Calculated properties

* trigonal In₄Te₂SeS (P3m1), P3m1 ordering, 25% unlike pairs: LDA volume 30.5 Å³/atom
* CsScHf2O6 (P4/mmm): GGA-PBE volume 13.9 Å³/atom
* trigonal selenium (P3₁21): SCAN volume 28.2 Å³/atom; vs experiment: volume = 27.26 Å³/atom (diffraction)
* SnGe2Si3N8 (Pm), +3.6% biaxial strain in the (001) plane: PET-OMAD-S (machine-learned potential) volume 12.4 Å³/atom
* TaAl (P4/mmm): vdW-DF-cx volume 16.4 Å³/atom
* Na2CdPb (F-43m): r²SCAN volume 25.0 Å³/atom; vs experiment: volume = 25.22 Å³/atom (diffraction)
* C (Fd-3m): LAK volume 5.7 Å³/atom; vs experiment: volume = 5.67 Å³/atom (diffraction)
* rock-salt ZrN (Fm-3m): GGA-PBEsol volume 11.8 Å³/atom; vs experiment: volume = 11.99 Å³/atom (diffraction)
* monoclinic sodium niobate (NaNbO₃) (Pm): GGA-PBEsol volume 12.4 Å³/atom; vs experiment: NaNbO3 (Pbcm): volume = 11.88 Å³/atom (diffraction)
* trigonal GaAl₂B₃N₆ (P3m1): WC volume 8.4 Å³/atom
* NdRh3C (Pm-3m), -1.5% biaxial strain in the (001) plane: PET-OMat-S (machine-learned potential) volume 14.9 Å³/atom
* cubic perovskite potassium niobate, biaxially strained by +2.25% in the (001) plane: GGA-PBE volume 13.6 Å³/atom; vs experiment: unstrained KNbO3 (P4mm): volume = 12.98 Å³/atom (diffraction)